Simulation summary

Sb₂Te₃ (antimony telluride), V_Te× defect (3-fold site) in a sheet, biaxial strain ε∥ = -2%, cell size 45 atoms by GGA-PBE => electron affinity χ 4.1 eV
rhombohedral MnPSe₃ (manganese phosphorus triselenide) (space group R3̄), atomically thin sheet, 1-layer by r2SCAN+rVV10 (remark: not the ground state) => electron affinity χ 5.0 eV
monoclinic Pb7 S6 Se1 (space group C2/m), (110) facet, 8.3 Å thick film by GGA-PBE => electron affinity χ 3.5 eV
2H-silicon carbide, (101̄0) facet, H-passivated thin film, t = 5.3 Å by PBE0@PBE => electron affinity χ 0.9 eV
alpha-germanium monosulfide, atomically thin sheet, 1-layer by rSCAN => electron affinity χ 3.3 eV; vs measured: GeS (Pnma): electron affinity = 4.11 eV (photoemission ionisation energy minus band gap)
aluminum gallium telluride AlGaTe₂, atomically thin sheet by GGA-PBEsol => electron affinity χ 3.6 eV
orthorhombic O4 Si1 Sn1 (space group Cmmm), (010) facet, 12.7 Å thick film by DFT-LDA => electron affinity χ 5.9 eV
tetragonal SnF₂ (stannous fluoride) (space group P4₁2₁2), (001) facet, 10.6 Å thick film by GGA-PBEsol => electron affinity χ 2.5 eV